DFT results

When a (010) slab of HfTi3N4 (space group C2/m) (6.1 Å thick film) is calculated with DFT-PBE, the DOS within ~0.2 eV of EF is 0.511 states/eV per atom.
When the neutral Si vacancy (site 7 of 7) in Si7Ge6Sn (space group Cm) (42-atom host supercell) is calculated with DFT-PBEsol (remark: doubtful: a label or description may not fit the structure that was computed), the average outward displacement of the defect's nearest neighbors is -0.564 Å and the maximum atomic displacement in the host lattice is 1.946 Å.
We ran DFT-r2SCAN on HfZrNbN3 (space group I4mm) (remark: doubtful) and found that its DOS within ~0.4 eV of EF is 0.299 states/eV per atom.
When AlIn3P2As2 (space group Fmm2) is calculated with AM05, the calculated Eg is 0.4 eV.
We ran LDA (VWN) on Zn incorporated on the Ga sublattice in wurtzite GaN (doped with 25% zinc) (remark: doubtful) and found that its net μ_spin per cell is 0.000 μ_B and its maximum spin magnetic moment on a single atom is 0.000 μ_B.
When Fe2Co5 (space group C2/m) is calculated with DFT-PBE, the DOS within ~0.2 eV of EF is 0.889 states/eV per atom, the spin polarization around the Fermi energy is -64.94 % and the maximum spin magnetic moment on a single atom is 2.605 μ_B.
When Pt2GeSi (space group Pmc2_1) is calculated with DFT (LDA), the formation enthalpy is -0.6 eV atom⁻¹.
When LiZnPS4 (space group I-4) is calculated with DFT-PBEsol, the lattice constant a is 5.720 Å, the unit-cell edge length c is 8.881 Å, the crystal density is 2.647 g cm⁻³, the mean NN distance is 2.143 Å and the smallest interatomic separation is 2.054 Å. In experiments on it, a = 5.738, c = 8.914 Å (diffraction).
When LuPtIn (space group P-62m) is calculated with DFT-PBE, the calculated Eg is 0.0 eV.
When a (110) slab of zincblende InP (space group F-43m) (4.2 Å thick film) is calculated with HSE06@PBE, the electron affinity (EA) is 3.4 eV. When the (110) surface of InP (F-43m) is measured, the electron affinity is 4.38 eV (single crystal, (110) face, photoelectric threshold minus gap).
When Ge incorporated on the Al sublattice in RuAl (space group P4/mmm) (1-in-16 doping, with -2.4% equibiaxial strain parallel to (001)) is calculated with DFT-PBEsol, the lattice constant a is 2.905 Å, the unit-cell edge length c is 3.048 Å, the average distance from the impurity site to the 8 nearest atoms is 2.532 Å and the volume change per atom is -0.050 %.
We ran MACE-MPA-0+D3(BJ) (machine-learned potential) on the neutral Se vacancy (site 2 of 3) in W2SSe3 (space group P3m1) (24-atom supercell, referenced to the pure elements) and found that its ΔEf is 2.8 eV.